First-principles data

When wurtzite GaP (P63mc) (-1.5% biaxial strain in the (11-20) plane) is calculated with DFT-r2SCAN (remark: without LO-TO splitting), the highest phonon wavenumber at q = 0 (without LO–TO splitting) is 390 cm-1. In the lab, unstrained GaP (F-43m) shows a highest zone-centre phonon of 364.2 cm⁻¹ (far-infrared ellipsometry).
We ran PET-MAD-S 1.6 (machine-learned potential) on Sn₂Ge₃S₂Se₃ (R3m) (remark: without LO-TO splitting) and found that its highest phonon wavenumber at q = 0 (without LO–TO splitting) is 272 cm-1.
When Zn₄MgSe₂Te₃ (R3m) is calculated with DFT-PBEsol (remark: without LO-TO splitting), the highest phonon wavenumber at q = 0 (without LO–TO splitting) is 301 cm-1.
When CuAl2-type NiTa₂ (I4/mcm) ((001)-plane biaxial strain: +1.5%) is calculated with PET-MAD-S 1.6 (machine-learned potential) (remark: without LO-TO splitting), the highest phonon wavenumber at q = 0 (without LO–TO splitting) is 325 cm-1.